{"formula": "BeGeAs2 (11-20) surface", "sg": "R3m, No. 160", "case": "9.7 Å film", "xc": "RPBE", "calculated minimum direct band gap [eV]": 0.220}
{"formula": "PbAs2O6 (11-20) surface", "sg": "P-31m, No. 162", "case": "10.0 Å film", "xc": "hybrid DFT (HSE06)", "calculated minimum direct band gap [eV]": 4.228}
{"formula": "Ta2O5 (tantalum(V) oxide)", "sg": "Pmmn, No. 59", "case": "(010) slab, 6.5 Å film", "xc": "AM05", "calculated minimum direct band gap [eV]": 2.825, "experiment": "bulk Ta2O5 (Amm2): band gap 4.0 eV (powder, diffuse reflectance)"}
{"formula": "rock-salt MgSe", "sg": "Fm-3m", "case": "(110) surface, 5.8 Å film", "xc": "LAK", "calculated minimum direct band gap [eV]": 0.753, "experiment": "bulk MgSe (zincblende, F-43m): band gap 4.0 eV"}